First-principles data

Formula; Symmetry; Method; Result; measured
RbNa3HF3; Pm-3m; HSE06 hybrid DFT; calculated smallest valence-to-conduction band separation at the same k-point 6.21 eV; -
lithium zinc iodide (Li2ZnI4); Pmn2_1; r²SCAN+rVV10, for one domain at 0 K; magnitude of the longitudinal piezoelectric coefficient d33 along c 7.6 pC/N; -
cesium magnesium vanadium oxide (CsMgVO4); R3; r²SCAN+rVV10; "maximum phonon frequency ω_max at the Gamma point (no NAC) 940 cm⁻¹; Raman shift of the strongest line from 120 to 400 cm⁻¹ 307 cm⁻¹; Raman scattering efficiency of the strongest peak in the 120–400 cm⁻¹ range 89.8 10⁻⁹ per cm and steradian; total Raman dS/dΩ (non-LO modes, 120–400 cm⁻¹) 142.8 10⁻⁹ per cm and steradian; area of the most intense Raman band in the 120–400 cm⁻¹ range as a percentage of the full-spectrum area 38 %"; -
lanthanum platinum zinc hydride (LaPt2Zn2H); I4/mmm; r2SCAN meta-GGA; net spin moment 0.0 μB per atom; -
LuAsO4; I4_1/a; HSE06 hybrid DFT; "calculated smallest valence-to-conduction band separation at the same k-point 5.93 eV; mass density 7.72 g/cc"; -
ZrTiO4; P21212; HSE06 hybrid DFT; calculated smallest valence-to-conduction band separation at the same k-point 4.35 eV; ZrTiO4 (alloy, Pbcn): band gap 3.65 eV (diffuse reflectance at room temperature)
ThTe; Pm-3m; r²SCAN+rVV10; "mass density 10.45 g/cc; energy relative to competing phases -88 meV atom⁻¹; E_coh per atom 5.65 eV per atom; DOS at the Fermi level 0.40 per eV per atom"; density 10.65 g/cm³ (CsCl type, X-ray density)
GaReNCl7; Cm; HSE06 hybrid DFT; calculated smallest valence-to-conduction band separation at the same k-point 1.73 eV; -
Pd-Hg compound Pd3Hg2; I4/mmm; r2SCAN meta-GGA; electrical resistivity at 300 K 3 μΩ-cm; -
Sr(ClO2)2; C2/m; r2SCAN meta-GGA; ion-clamped dielectric constant 3.13; -
lanthanum titanium germanide (LaTiGe3); P6_3/mmc; r2SCAN meta-GGA; "mass density 6.58 g/cc; energy relative to competing phases -57 meV atom⁻¹; E_coh per atom 4.83 eV per atom; DOS at the Fermi level 0.25 per eV per atom"; -
HgGaAsS; R3m; r2SCAN meta-GGA; "mass density 6.49 g/cc; energy relative to competing phases 32 meV atom⁻¹; E_coh per atom 2.66 eV per atom"; -
AgSb2Se3Cl; C2/m; HSE06 with spin-orbit coupling; "Eg,dir − Eg (HSE06+SOC) 0.20 eV; HSE06 band gap reduction due to spin-orbit coupling 0.04 eV"; -
Ba(ClO2)2; C2/m; r²SCAN+rVV10; net spin moment 0.0 μB per atom; -
bismuth cadmium sulfide (Bi2CdS4); C2/m; r²SCAN+D4; "electron density-of-states effective mass 0.572 m_0; electron effective mass in the lightest direction 0.188 m_0; m*e along the heaviest axis 0.916 m_0; energy separation to the next conduction band at the CBM 0.33 eV; density of states effective mass of holes mdh 2.684 m_0; lowest hole effective mass in any crystal direction 0.56 m_0"; -
Li-Al compound Li2Al; Cmcm; anisotropic Eliashberg theory in PBEsol; anisotropic Eliashberg Tc 0.0 K; -